DFT results

crystal & symmetry & system & measured & method & remark & top zone-centre optical mode [cm-1] \\
\hline
Rb3NbSeTe3 & R3m, #160 & - & - & DFT (r2SCAN) & without LO-TO splitting & 316 \\
RbF2 & I4/mmm, #139 & +1% strain applied along the [100] axis & - & hybrid DFT (HSE06) & without LO-TO splitting & 430 \\
BeCdGeS3O & P1, #1 & +2% (010) biaxial strain, out-of-plane dimension fixed & - & DFT-PBEsol & without LO-TO splitting & 769 \\
AgCuCdSnSeS3 & P1, #1 & (010) in-plane biaxial strain of +3% & - & DFT-PBEsol & without LO-TO splitting & 300 \\
Li2ScBO4 & I-4, #82 & - & - & SevenNet-0 (machine-learned potential) & without LO-TO splitting & 811 \\
HfTaPt10 & C2/m, #12 & (001) in-plane biaxial strain of -1% & - & DFT-PBEsol & without LO-TO splitting & 191 \\
ordered In0.75Ga0.25Se0.5S0.5 & R3m, #160 & +3% strain applied along the [11-20] axis & - & PET-OMat-S+D3(BJ) (machine-learned potential) & without LO-TO splitting & 279 \\
ZnPb2Sn2Te5 & Imm2, #44 & - & - & DFT (r2SCAN) & without LO-TO splitting & 135 \\
ditantalum silicide (Ta2Si) & I4/mcm, #140 & -1.2% strain applied along the [100] axis & - & HISS & without LO-TO splitting & 446 \\
AuLaO2 & R-3m & on the lattice of AgLaO2 & - & DFT-PBEsol & without LO-TO splitting & 617 \\
TaNbP2 & Pmm2 & +1.5% biaxial strain in the (010) plane & - & DFT (r2SCAN) & without LO-TO splitting & 393 \\
RbIF6 & R-3m, #166 & - & - & DFT (r2SCAN) & without LO-TO splitting & 571 \\
B3 beryllium selenide & - & - & BeSe (F-43m): highest zone-centre phonon = 501 cm⁻¹ (film, Raman scattering) & SevenNet-l3i5 (machine-learned potential) & without LO-TO splitting & 474 \\
LiCuGa2Se4 & I-42m, #121 & in the unit cell of LiCuAl2Se4 & - & hybrid DFT (HSE06) & without LO-TO splitting & 382 \\
KLiS & P4/nmm & - & - & DFT-PBEsol & without LO-TO splitting & 410 \\
Mg2AsPS6 & R3, #146 & - & - & r²SCAN+D3(BJ) & without LO-TO splitting & 572 \\